- YAH (AlYO₃): vdW-DF-cx mean atomic volume 11.8 Å^3/atom; vs observed: volume = 12.34 Å³/atom (diffraction)
- monoclinic WO3 (P21/c): optB86b-vdW mean atomic volume 13.1 Å^3/atom; vs observed: volume = 13.22 Å³/atom (diffraction)
- L12 Ni₃Fe (Pm-3m, no. 221): B3LYP mean atomic volume 11.6 Å^3/atom; vs observed: volume = 11.14 Å³/atom (diffraction)
- Heusler Pd₂LiGe: r²SCAN+D3 mean atomic volume 13.4 Å^3/atom
- CuAl2O4 (Fd-3m): vdW-DF3-opt2 mean atomic volume 9.5 Å^3/atom; vs observed: volume = 9.40 Å³/atom (diffraction)
- Fe2MnSi (Fm-3m): BEEF-vdW mean atomic volume 11.0 Å^3/atom; vs observed: volume = 10.92 Å³/atom (diffraction)
- AuLaSb₂ (P4/nmm, no. 129): PBE mean atomic volume 26.6 Å^3/atom; vs observed: volume = 25.66 Å³/atom (diffraction)
- defect stannite In₂HgTe₄: PBE+D3 mean atomic volume 34.5 Å^3/atom; vs observed: In2HgTe4 (I-4): volume = 33.81 Å³/atom (diffraction)
- La3CuGeSe7 (P63): PBE mean atomic volume 26.2 Å^3/atom; vs observed: volume = 25.46 Å³/atom (diffraction)
- Cd₁₂Ge₁₇B₈O₅₈ (P-4, no. 81): RPBE mean atomic volume 11.9 Å^3/atom; vs observed: volume = 11.02 Å³/atom (293 K, diffraction)
- Sn₃CdCs₂Se₈ (P2₁2₁2₁, no. 19): MS2 mean atomic volume 35.5 Å^3/atom; vs observed: volume = 33.44 Å³/atom (293 K, diffraction)
- BN (F-43m): revTPSS mean atomic volume 5.9 Å^3/atom; vs observed: volume = 5.91 Å³/atom (diffraction)